Simulation summary

We ran r²SCAN on the (1 3 1) surface of K6OSe2 (#64) and found that its valence band maximum below the vacuum level is 2.14 eV. When O2RbTl (#122) is calculated with AFQMC on cohesion (with the RPA's size correction), the AFQMC cohesive energy is 3.26 eV per atom and the relative correlation contribution to the cohesive energy is 60 %. We ran AFQMC on cohesion (with the RPA's size correction) on BaGeO6Te (#149) and found that its AFQMC cohesive energy is 4.74 eV per atom and its relative correlation contribution to the cohesive energy is 48 %. We ran HSE on SSeZr (#11) and found that its theoretical minimum vertical gap between the valence and conduction bands is 1.50 eV and its theoretical fundamental gap including spin–orbit effects is 1.18 eV. Experiment gives SSeZr (P-3m1) a band gap of 1.46 eV (single crystal, n-type, approximate). We ran r2SCAN+U on cobalt(II) oxide (#12) and found that its mean atomic volume is 9.7 Å3/atom. When CoO (Fm-3m) is measured, the volume is 9.71 Å³/atom (diffraction). When GeSe4Ta (#4) is calculated with r2SCAN+rVV10, the magnetization M is 0.00 μ_B/atom. We ran AFQMC on cohesion (with the RPA's size correction) on Mg2SiSe4 (I-4) and found that its AFQMC cohesive energy is 3.67 eV per atom and its relative correlation contribution to the cohesive energy is 37 %. We ran r2SCAN+U on TlFeO2 (R-3c) and found that its rigidity modulus is 28 GPa and its elastic modulus is 74 GPa. When ordered FeGa1.5Al2.5 (#4) is calculated with r²SCAN (remark: the magnetic order is undecided), the maximum atomic magnetic moment μ_max is 0.82 μB, the volume magnetization μ_0M is 0.00 T, the absolute spin polarisation at the Fermi level is 0.00 % and the ferromagnetic stabilization energy relative to the lowest competing magnetic order is -4 meV per magnetic atom. We ran r²SCAN on B3Mn4N (#187) and found that its mean atomic volume is 8.3 Å3/atom. We ran r²SCAN on CoGe2Ni2 (#63) and found that its maximum atomic magnetic moment μ_max is 1.19 μB, its volume magnetization μ_0M is 0.00 T, its absolute spin polarisation at the Fermi level is 0.00 % and its ferromagnetic stabilization energy relative to the lowest competing magnetic order is -13 meV per magnetic atom. We ran r²SCAN on Cd3IrO6 (#146) and found that its mean atomic volume is 12.7 Å3/atom.